Calculations on TaIr2 in Cmcm with PET-OMat-S (machine-learned potential) yield an E_form of -0.6 eV per atom.
With PBEsol+D3(BJ), we obtain for InGa3Sb3As in R3m (remark: doubtful: it includes the strain energy of another functional's geometry) an E_form of -0.1 eV per atom.
Calculations on Sr3Ca3Si10 in C2 with DFT-HSE06 yield an E_form of -0.3 eV per atom.
Calculations on Hf2Ti2Cu3 in P3m1 with r2SCAN+SOC (remark: doubtful: it includes the strain energy of another functional's geometry) yield an E_form of -0.1 eV per atom.
Calculations on Y2Hf2Ir3 in R-3m with SevenNet-0 (machine-learned potential) (remark: doubtful: it relaxed to a cell whose proportions differ from the given one's by over 8%) yield an E_form of -0.8 eV per atom.
Calculations on Na2RuBr6 in R-3 with SevenNet-l3i5 (machine-learned potential) (remark: doubtful: it includes the strain energy of another functional's geometry) yield an E_form of -0.9 eV per atom.
Calculations on ScSb in Pm-3m with LAK yield an E_form of -0.5 eV per atom. Experimentally, ScSb (Fm-3m) has a formation enthalpy of -224 kJ/mol, or -1.161 eV/atom (298 K, direct synthesis calorimetry).
With DFT (LDA), we obtain for Pt4S3SeTe4 in P3m1 (remark: doubtful: it includes the strain energy of another functional's geometry) an E_form of 0.0 eV per atom.
Calculations on Mg2SiS4 in P-3m1 with DFT-r2SCAN yield an E_form of -1.3 eV per atom.
With r2SCAN+SOC, we obtain for Sc4ZrAg in P4/mmm (remark: doubtful: it includes the strain energy of another functional's geometry) an E_form of -0.1 eV per atom.
With DFT-PBEsol, we obtain for Sr2ScCuO6 in Fm-3m an E_form of -2.2 eV per atom.
Calculations on HfPSe in Immm with RPA@r2SCAN (remark: doubtful: it includes the strain energy of another functional's geometry) yield an E_form of -1.2 eV per atom.
With DFT-HSE06, we obtain for Sr2MgH6 in P-3m1 (remark: doubtful: it includes the strain energy of another functional's geometry) an E_form of -0.5 eV per atom.
With DFT (LDA), we obtain for InB4P3As2 in R3m (remark: doubtful: it includes the strain energy of another functional's geometry) an E_form of 0.0 eV per atom.
Calculations on ZrNbIr10 in C2/m with DFT-r2SCAN yield an E_form of -0.4 eV per atom.
Calculations on La2Cr2C3 in C2/m with DFT-PBEsol yield an E_form of -0.2 eV per atom.
With DFT (LDA), we obtain for MoGa6 in Fm-3m an E_form of 0.0 eV per atom.
Calculations on MoWRu2Ni4Si10 in C2 with DFT-HSE06 (remark: doubtful: it includes the strain energy of another functional's geometry) yield an E_form of -0.3 eV per atom.
Calculations on AgLiCdSiS4 in I-4 with DFT-PBEsol yield an E_form of -0.7 eV per atom.
With DFT-PBEsol, we obtain for Hg3Pb2S2Te3 in Cm an E_form of -0.2 eV per atom.
With mBEEF, we obtain for Co3CuNi4 in P4/mmm (remark: doubtful: it includes the strain energy of another functional's geometry) an E_form of 0.0 eV per atom.
Calculations on Ag3BiSe4 in Pc with WC (remark: doubtful: it includes the strain energy of another functional's geometry) yield an E_form of 0.1 eV per atom.
Calculations on ZnTiBr6 in R-3 with DFT-r2SCAN yield an E_form of -1.3 eV per atom.
With RPA@PBEsol, we obtain for TiMoMn4 in F-43m (remark: doubtful: it includes the strain energy of another functional's geometry) an E_form of -0.1 eV per atom.